Calculated properties

According to PBEsol, CsCl-type cesium bromide has a Hill-averaged shear modulus G_H of 9.48 GPa, a Hill Young's modulus E_H of 23.71 GPa, an elastic stiffness constant C11 of 31.14 GPa, an elastic stiffness constant C12 of 8.17 GPa and an elastic stiffness constant C44 of 8.34 GPa. Experiment gives it a shear modulus of 8.9 GPa (CsCl type, single crystal, 286 K, Hill average of single-crystal constants, ultrasonic pulse), a Young's modulus of 22 GPa, a C11 of 31 GPa (CsCl structure, single crystal, 298 K, adiabatic, ultrasonic), a C12 of 8.07 GPa (CsCl type, single crystal, 298 K) and a C44 of 7.5 GPa (CsCl type, single crystal, 298 K).

According to SevenNet-l3i5 (machine-learned potential), In3As2Sb (space group P3m1) has a Hill-averaged shear modulus G_H of 17.26 GPa, a Hill Young's modulus E_H of 45.69 GPa, an elastic stiffness constant C11 of 67.72 GPa, an elastic stiffness constant C12 of 31.89 GPa, an elastic stiffness constant C13 of 29.09 GPa and an elastic stiffness constant C33 of 73.25 GPa.

At the SevenNet-0 (machine-learned potential) level, AsBaCo2P (space group I4mm) shows a Hill-averaged shear modulus G_H of 27.63 GPa, a Hill Young's modulus E_H of 73.86 GPa, an elastic stiffness constant C11 of 129.7 GPa, an elastic stiffness constant C12 of 50.58 GPa, an elastic stiffness constant C13 of 61.82 GPa and an elastic stiffness constant C33 of 83.08 GPa.

At the rigid-ion Morse (force field) level, O9SnSr3Zr2 (space group P4/mmm) shows a Hill-averaged shear modulus G_H of 98.62 GPa, a Hill Young's modulus E_H of 248.6 GPa, an elastic stiffness constant C11 of 367.2 GPa, an elastic stiffness constant C12 of 76.13 GPa, an elastic stiffness constant C13 of 77.44 GPa and an elastic stiffness constant C33 of 358.1 GPa.

At the PET-MAD-S 1.6 (machine-learned potential) level, AgCuAl2S4 (space group I-4) shows a Hill-averaged shear modulus G_H of 25.35 GPa, a Hill Young's modulus E_H of 68.22 GPa, an elastic stiffness constant C11 of 95.71 GPa, an elastic stiffness constant C12 of 62.84 GPa, an elastic stiffness constant C13 of 63.04 GPa and an elastic stiffness constant C33 of 93.37 GPa.

According to PBE, GeSi2 (space group P3m1) has a Hill-averaged shear modulus G_H of 58.19 GPa, a Hill Young's modulus E_H of 140.1 GPa, an elastic stiffness constant C11 of 163.8 GPa, an elastic stiffness constant C12 of 41.00 GPa and an elastic stiffness constant C13 of 32.09 GPa.

At the MACE-MPA-0 (machine-learned potential) level, CsLiTa2O6 (space group Pmm2) (remark: doubtful: it relaxed to a cell whose proportions differ from the given one's by over 8%) shows a Hill-averaged shear modulus G_H of 19.68 GPa, a Hill Young's modulus E_H of 49.27 GPa, a ν_H of 0.252, a longitudinal acoustic velocity (polycrystalline average) of 3.462 km s⁻¹, a transverse wave speed c_T in a polycrystalline solid of 1.995 km s⁻¹ and a Debye temperature Θ_D from the average sound velocity of 242.7 K.

At the SevenNet-l3i5+D3(BJ) (machine-learned potential) level, ordered Hf0.75Zr0.25O2 (space group P1) shows a Hill-averaged shear modulus G_H of 91.38 GPa, a Hill Young's modulus E_H of 233.6 GPa, a ν_H of 0.278, a longitudinal acoustic velocity (polycrystalline average) of 5.746 km s⁻¹, a transverse wave speed c_T in a polycrystalline solid of 3.187 km s⁻¹ and a Debye temperature Θ_D from the average sound velocity of 466.8 K.

According to MACE-MPA-0 (machine-learned potential), strontium disilicide (SrSi2) (space group P-3m1) has a Hill-averaged shear modulus G_H of 35.89 GPa, a Hill Young's modulus E_H of 91.01 GPa, an elastic stiffness constant C11 of 118.5 GPa, an elastic stiffness constant C12 of 42.20 GPa, an elastic stiffness constant C13 of 45.35 GPa and an elastic stiffness constant C33 of 89.63 GPa.

At the PET-OMat-S (machine-learned potential) level, cristobalite-type BPO4 (space group I-4) (on the lattice of BAsO4) shows a Hill-averaged shear modulus G_H of 63.21 GPa, a Hill Young's modulus E_H of 128.1 GPa, an elastic stiffness constant C11 of 136.5 GPa, an elastic stiffness constant C12 of -51.22 GPa, an elastic stiffness constant C13 of 25.78 GPa and an elastic stiffness constant C33 of 150.7 GPa.

According to MACE-MPA-0 (machine-learned potential), CrO6V2 (space group I-42m) has a Hill-averaged shear modulus G_H of 29.60 GPa, a Hill Young's modulus E_H of 83.12 GPa, an elastic stiffness constant C11 of 165.8 GPa, an elastic stiffness constant C12 of 146.2 GPa, an elastic stiffness constant C13 of 104.9 GPa and an elastic stiffness constant C33 of 260.2 GPa.

At the PET-OMat-S (machine-learned potential) level, hcp Pd (space group P63/mmc) shows a Hill-averaged shear modulus G_H of 34.79 GPa, a Hill Young's modulus E_H of 97.30 GPa, an elastic stiffness constant C11 of 212.5 GPa, an elastic stiffness constant C12 of 148.9 GPa, an elastic stiffness constant C13 of 115.3 GPa and an elastic stiffness constant C33 of 250.7 GPa. Measurements on Pd (Fm-3m) find a shear modulus of 44 GPa (ultrasonic pulse-echo overlap) and a Young's modulus of 123 GPa (polycrystal, 293 K).

According to PET-MAD-S 1.6 (machine-learned potential), Hg2P2Pb (space group P-4m2) has a Hill-averaged shear modulus G_H of 16.25 GPa, a Hill Young's modulus E_H of 44.99 GPa, an elastic stiffness constant C11 of 94.94 GPa, an elastic stiffness constant C12 of 48.42 GPa, an elastic stiffness constant C13 of 49.17 GPa and an elastic stiffness constant C33 of 99.46 GPa.

According to PBE, 3C-SiC (space group F-43m) has a Hill-averaged shear modulus G_H of 184.7 GPa, a Hill Young's modulus E_H of 429.7 GPa, an elastic stiffness constant C11 of 382.1 GPa, an elastic stiffness constant C12 of 127.9 GPa and an elastic stiffness constant C44 of 237.3 GPa. In experiments on it, the shear modulus is 168 GPa (β, single crystal, unrelaxed, resolved on {111}<110> slip system, from measured elastic constants), the Young's modulus is 480 GPa (β, zincblende), the C11 is 390 GPa (cubic), the C12 is 142 GPa (zinc blende (3C, beta), quoted earlier experiment) and the C44 is 256 GPa (β, single crystal, 298 K).

At the rVV10 level, cobalt chloride (CoCl2) (space group P-3m1) shows a Hill-averaged shear modulus G_H of 12.66 GPa, a Hill Young's modulus E_H of 33.18 GPa, an elastic stiffness constant C11 of 71.40 GPa, an elastic stiffness constant C12 of 32.12 GPa, an elastic stiffness constant C13 of 13.16 GPa and an elastic stiffness constant C33 of 32.14 GPa.

According to LDA, hexagonal diamond Si (space group P63/mmc) has a Hill-averaged shear modulus G_H of 64.55 GPa, a Hill Young's modulus E_H of 158.4 GPa and a total energy with respect to the R-3 structure of -123.4 meV atom⁻¹. Experiment gives Si (Fd-3m) a shear modulus of 66.2 GPa and a Young's modulus of 161 GPa (polycrystal, polysilicon).

At the PET-OMat-S (machine-learned potential) level, Pb4S2SeTe (space group P3m1) shows a Hill-averaged shear modulus G_H of 6.65 GPa, a Hill Young's modulus E_H of 18.58 GPa, an elastic stiffness constant C11 of 44.30 GPa, an elastic stiffness constant C12 of 37.23 GPa, an elastic stiffness constant C13 of 18.61 GPa and an elastic stiffness constant C33 of 40.01 GPa.

According to PET-OMAD-S (machine-learned potential), Ga2P2Sr (space group P63/mmc) (cell parameters taken from CaGa2P2) has a Hill-averaged shear modulus G_H of 49.09 GPa, a Hill Young's modulus E_H of 122.3 GPa, an elastic stiffness constant C11 of 146.3 GPa, an elastic stiffness constant C12 of 51.51 GPa, an elastic stiffness constant C13 of 46.98 GPa and an elastic stiffness constant C33 of 137.5 GPa.

At the LDA level, InN4Y3 (space group R-3m) shows a Hill-averaged shear modulus G_H of 108.2 GPa, a Hill Young's modulus E_H of 271.2 GPa, an elastic stiffness constant C11 of 347.4 GPa, an elastic stiffness constant C12 of 109.6 GPa and an elastic stiffness constant C13 of 100.9 GPa.

At the PET-OMat-S (machine-learned potential) level, NiPt2Zn (space group C2/m) shows a Hill-averaged shear modulus G_H of 68.11 GPa, a Hill Young's modulus E_H of 182.5 GPa, a ν_H of 0.340, a longitudinal acoustic velocity (polycrystalline average) of 4.299 km s⁻¹, a transverse wave speed c_T in a polycrystalline solid of 2.119 km s⁻¹ and a Debye temperature Θ_D from the average sound velocity of 293.4 K.

At the PET-OMat-S (machine-learned potential) level, Al6As3PSb2 (space group P3m1) shows a Hill-averaged shear modulus G_H of 33.37 GPa, a Hill Young's modulus E_H of 84.50 GPa, an elastic stiffness constant C11 of 107.0 GPa, an elastic stiffness constant C12 of 39.52 GPa, an elastic stiffness constant C13 of 30.49 GPa and an elastic stiffness constant C33 of 127.4 GPa.

At the PBE level, AlGaIn2Sb4 (space group Pmm2) shows a Hill-averaged shear modulus G_H of 22.82 GPa, a Hill Young's modulus E_H of 57.76 GPa, a ν_H of 0.266, an empirically estimated Vickers hardness of 3.445 GPa, a longitudinal acoustic velocity (polycrystalline average) of 3.752 km s⁻¹ and a transverse wave speed c_T in a polycrystalline solid of 2.119 km s⁻¹.

According to PET-MAD-S 1.6 (machine-learned potential), ordered Ta0.5Nb0.5Ge2 (space group F222) has a Hill-averaged shear modulus G_H of 102.0 GPa, a Hill Young's modulus E_H of 244.7 GPa, a ν_H of 0.200, a longitudinal acoustic velocity (polycrystalline average) of 5.285 km s⁻¹, a transverse wave speed c_T in a polycrystalline solid of 3.238 km s⁻¹ and a Debye temperature Θ_D from the average sound velocity of 421.8 K.

According to PET-MAD-S 1.6 (machine-learned potential), AsBi3Zn6 (space group R-3m) has a Hill-averaged shear modulus G_H of 6.53 GPa, a Hill Young's modulus E_H of 18.76 GPa, an elastic stiffness constant C11 of 55.12 GPa, an elastic stiffness constant C12 of 44.28 GPa, an elastic stiffness constant C13 of 41.95 GPa and an elastic stiffness constant C33 of 74.61 GPa.

At the PBEsol level, Li7O6Ta (space group R3) shows a Hill-averaged shear modulus G_H of 60.32 GPa, a Hill Young's modulus E_H of 150.4 GPa, an elastic stiffness constant C11 of 164.2 GPa, an elastic stiffness constant C12 of 61.46 GPa and an elastic stiffness constant C13 of 64.66 GPa.

According to Stillinger-Weber (force field), ordered Cd0.25Zn0.75S (space group P-43m) has a Hill-averaged shear modulus G_H of 35.67 GPa, a Hill Young's modulus E_H of 93.93 GPa, an elastic stiffness constant C11 of 123.1 GPa, an elastic stiffness constant C12 of 66.64 GPa and an elastic stiffness constant C44 of 41.71 GPa.

According to PET-MAD-S 1.6 (machine-learned potential), C2MoSi (space group P3m1) has a Hill-averaged shear modulus G_H of 84.70 GPa, a Hill Young's modulus E_H of 224.4 GPa, an elastic stiffness constant C11 of 342.4 GPa, an elastic stiffness constant C12 of 122.8 GPa, an elastic stiffness constant C13 of 135.8 GPa and an elastic stiffness constant C33 of 471.8 GPa.

According to PET-OMat-S (machine-learned potential), MgS4Y2 (space group P-6m2) has a Hill-averaged shear modulus G_H of 8.69 GPa, a Hill Young's modulus E_H of 24.70 GPa, an elastic stiffness constant C11 of 58.52 GPa, an elastic stiffness constant C12 of 48.62 GPa, an elastic stiffness constant C13 of 36.86 GPa and an elastic stiffness constant C33 of 116.6 GPa.

At the PET-OMat-S (machine-learned potential) level, Hf2N5NbTi2 (space group R3m) shows a Hill-averaged shear modulus G_H of 139.3 GPa, a Hill Young's modulus E_H of 356.0 GPa, an elastic stiffness constant C11 of 438.4 GPa, an elastic stiffness constant C12 of 161.1 GPa, an elastic stiffness constant C13 of 198.1 GPa and an elastic stiffness constant C33 of 406.6 GPa.

At the MACE-MPA-0 (machine-learned potential) level, zinc metasilicate (ZnSiO3) (space group R32) shows a Hill-averaged shear modulus G_H of 77.61 GPa, a Hill Young's modulus E_H of 206.7 GPa, an elastic stiffness constant C11 of 314.6 GPa, an elastic stiffness constant C12 of 191.8 GPa, an elastic stiffness constant C13 of 102.6 GPa and an elastic stiffness constant C33 of 417.7 GPa.

At the PET-OMAD-S (machine-learned potential) level, C2NbSi (space group R3m) shows a Hill-averaged shear modulus G_H of 77.64 GPa, a Hill Young's modulus E_H of 205.8 GPa, an elastic stiffness constant C11 of 330.4 GPa, an elastic stiffness constant C12 of 103.3 GPa, an elastic stiffness constant C13 of 133.6 GPa and an elastic stiffness constant C33 of 373.4 GPa.

At the MACE-MPA-0 (machine-learned potential) level, AsBiCa2K2 (space group P4mm) shows a Hill-averaged shear modulus G_H of 12.22 GPa, a Hill Young's modulus E_H of 31.19 GPa, an elastic stiffness constant C11 of 44.09 GPa, an elastic stiffness constant C12 of 9.35 GPa, an elastic stiffness constant C13 of 16.21 GPa and an elastic stiffness constant C33 of 37.17 GPa.